* L10 FePt in P4/mmm, at 8 GPa: WC density of states within about 0.2 eV of the Fermi level 0.626 states/eV per atom, mean Fermi velocity 5.075 10⁵ m/s, spin polarisation near the Fermi level -30.07 %, largest spin moment on one atom 2.769 μB, orbital moment of the most magnetic element 0.076 μB; vs expt.: FePt (P4/mmm): ordered moment = 2.8 μB (for Fe, by neutron diffraction, on a bulk sample)